Compound & Symmetry & System & measured & Theory & Remark & Result \\
\hline
orthorhombic TaPt2 & Immm, No. 71 & - & TaPt2 (Cmcm): volume 15.90 Å³/atom (diffraction) & PET-OMat-S (machine-learned potential) & - & cell volume per atom 16.1 A^3/atom \\
trigonal V4In2CO & P-3m1, No. 164 & - & - & PET-OMat-S (machine-learned potential) & doubtful: it relaxed to a cell whose proportions differ from the given one's by over 8% & cell volume per atom 14.6 A^3/atom \\
HfZrMoPd & P4mm & - & - & GGA-PBEsol & - & lowest zone-center optical phonon frequency (negative if imaginary) 88.90 1/cm; phonon-induced electrical resistivity parallel to the basal plane at 300 K 19.51 uOhm cm; phonon contribution to the c-axis resistivity at 300 K 23.57 uOhm cm; total EPC strength λ 0.392; electron MFP at 300 K 7.168 nm \\
TaRh2Al3 & P4/mmm & - & - & PET-MAD-S 1.6 (machine-learned potential) & - & c44 124.2 GPa; isotropic Poisson ratio (VRH) 0.252; vL (polycrystal) 5.801 km s⁻¹; shear sound speed (polycrystalline) 3.342 km s⁻¹; Debye temperature from elastic constants 454.8 K \\
rhombohedral InAl4As2P3 & R3m, No. 160 & - & - & GGA-PBEsol & - & cell volume per atom 22.3 A^3/atom \\
Ba2IrNiO6 & Fm-3m & +3% biaxial strain in the (001) plane, other dimensions held & - & HSE & without LO-TO splitting & highest optical phonon frequency at Γ 722 1/cm \\
trigonal CoCu2In2 & P3m1, No. 156 & under an applied pressure of 8 GPa & - & BLYP & - & cell volume per atom 16.4 A^3/atom \\
tetragonal Sr2CaBN3 & P4/mmm, No. 123 & - & - & r2SCANh & - & calculated band gap 1.79 eV \\
monoclinic TlSiTe3 & C2/m, No. 12 & - & - & LDA & - & density of electronic states g(E) within roughly 0.2 eV on either side of the Fermi level 0.431 states/eV per atom \\
orthorhombic La2NiZn & Amm2, No. 38 & under an applied pressure of 6 GPa & - & HSE & - & cell volume per atom 23.2 A^3/atom \\
Mn2CoAl & F-43m & - & saturation moment per atom 0.4875 μB (polycrystal, 5 K, SQUID) & TASK & doubtful: the run may have ended in a false, metastable or unconverged electronic or spin state & net magnetic moment μ 2.06 μB per atom \\
Nb2TiSnS8 & P-1 & -1.5% uniaxial strain along [001] & - & mTASK & - & density of electronic states g(E) within roughly 0.4 eV on either side of the Fermi level 0.389 states/eV per atom \\
monoclinic titanium aluminide & P21/m, No. 11 & - & - & GGA-PBEsol & doubtful: it relaxed to a cell whose proportions differ from the given one's by over 8% & total EPC strength λ 0.368; electron MFP at 300 K 4.231 nm \\
orthorhombic TaWMo4 & Cmmm, No. 65 & (010) plane strained biaxially by -2% & - & PET-OMat-S (machine-learned potential) & - & cell volume per atom 15.8 A^3/atom \\
beta-lead(IV) oxide & - & (100) plane strained biaxially by +2.4% & unstrained PbO2 (P42/mnm): volume 13.87 Å³/atom (diffraction) & LDA & - & cell volume per atom 13.9 A^3/atom \\
tetragonal BeCN2 & I-4m2, No. 119 & - & - & HSE & - & calculated direct gap Eg,dir 5.512 eV \\
tetragonal BaCu2InS4 & I-42m, No. 121 & - & - & HSE12+SOC & - & calculated band gap 0.00 eV \\
monoclinic In2Ga2SSe3 & Pm, No. 6 & (001) plane strained biaxially by -3% & - & r2SCAN+D3(BJ) & without LO-TO splitting & highest optical phonon frequency at Γ 321 1/cm \\
B19 TiAu & Pmma & -1% biaxial strain in the (100) plane & unstrained TiAu (orthorhombic Pmma): ordered moment 0.15 μB (for Ti, neutron diffraction) & LDA & - & density of electronic states g(E) within roughly 0.2 eV on either side of the Fermi level 1.207 states/eV per atom; average band velocity magnitude at EF 2.700 10⁵ m/s; spin polarization around the Fermi energy 1.90 %; largest local magnetic moment (spin contribution) 0.091 μB \\
tetragonal Hf2AgCu & P4mm, No. 99 & - & - & r²SCAN & - & density of electronic states g(E) within roughly 0.2 eV on either side of the Fermi level 0.529 states/eV per atom; average band velocity magnitude at EF 4.708 10⁵ m/s \\
cubic Hf3MoC4 & Pm-3m, No. 221 & - & - & WC & - & calculated band gap 0.00 eV \\
trigonal BaNb2F6 & P-31m, No. 162 & - & - & PET-MAD-S 1.6 (machine-learned potential) & - & c44 32.79 GPa; highest Γ-point phonon frequency of the simulation cell 490.5 1/cm; isotropic Poisson ratio (VRH) 0.341; vL (polycrystal) 4.667 km s⁻¹; shear sound speed (polycrystalline) 2.293 km s⁻¹; Debye temperature from elastic constants 309.7 K \\
TlSiO3 & P-31m & - & - & MS-PBEl & - & density of electronic states g(E) within roughly 0.2 eV on either side of the Fermi level 0.050 states/eV per atom \\
tetragonal Ga4NPAs2 & P-42m, No. 111 & - & - & GGA-PBEsol & - & formation energy per atom -0.22 eV/atom \\
tetragonal EuTi2Ir2 & I4/mmm, No. 139 & - & - & GGA-PBEsol & - & compression modulus 140 GPa \\
orthorhombic Si5C & Imm2, No. 44 & under an applied pressure of 3 GPa & - & LDA & - & calculated band gap 0.00 eV \\
orthorhombic HfInSn & Cmcm, No. 63 & - & - & mBEEF & - & calculated band gap 0.00 eV \\
cubic copper(I) tetracyanoborate & P-43m, No. 215 & -4.5% axial strain in the [001] direction & - & BLYP & - & lowest zone-center optical phonon frequency (negative if imaginary) 87.14 1/cm; average high-frequency dielectric constant 3.050; n_avg (long-wavelength limit, mean over directions) 1.746; linear birefringence (e-ray index minus o-ray index) -0.045 \\
tetragonal InAl3P2Sb2 & P-4m2, No. 115 & - & - & mBEEF & - & conduction-band effective mass 0.30 m_0 \\
orthorhombic KInH2 & Cmcm, No. 63 & - & - & PBEsol0 & - & cell volume per atom 21.0 A^3/atom \\
orthorhombic InAl5As6 & C222, No. 21 & - & - & PET-OMAD-S (machine-learned potential) & - & arithmetic mean of the Voigt and Reuss shear moduli 33.86 GPa; Hill-averaged Young's modulus 86.51 GPa; isotropic Poisson ratio (VRH) 0.278; Vickers hardness HV from an empirical formula 5.113 GPa; vL (polycrystal) 5.188 km s⁻¹; shear sound speed (polycrystalline) 2.879 km s⁻¹ \\
YLu3Al4 & Im-3m & - & - & r2SCAN-L & - & formation energy per atom -0.41 eV/atom \\